Computed values

Calculations on Cu3Ga (Fm-3m) with RPA@PBEsol (remark: doubtful: it includes the strain energy of another functional's geometry) yield a ΔEf of -0.11 eV/atom. Calculations on C12H16Cl2CuN4O8 (P-1, No. 2) with rVV10 yield an atomic volume of 9.6 Å³ per atom. When C12H16Cl2CuN4O8 (P-1) is measured, the volume is 9.97 Å³/atom (293 K, diffraction). With DFT-PBEsol, we obtain for MgCdBe2Te4 (P3m1, No. 156) a computed min. direct gap of 1.512 eV. Calculations on Ag5Se2Cl (C2/m, No. 12) (+0.8% biaxial strain in the (001) plane) with DFT-r2SCAN yield a computed energy gap of 1.00 eV. Calculations on K2AgRhCl6 (Fm-3m, No. 225) with PET-OMAD-S (machine-learned potential) (remark: without LO-TO splitting) yield a highest-frequency Γ mode without LO–TO splitting of 321 cm-1. With mTASK, we obtain for LuMoO4 (C2/c, No. 15) a total magnetic moment per atom of 0.17 Bohr magnetons per atom. With vdW-DF2, we obtain for plutonium monosulphide (PuS) (Pm-3m, No. 221) a Debye temperature derived from elastic moduli of 200.3 K. Calculations on Na2BeSnP2 (P3m1, No. 156) with DFT-r2SCAN yield a B0 of 43 GPa.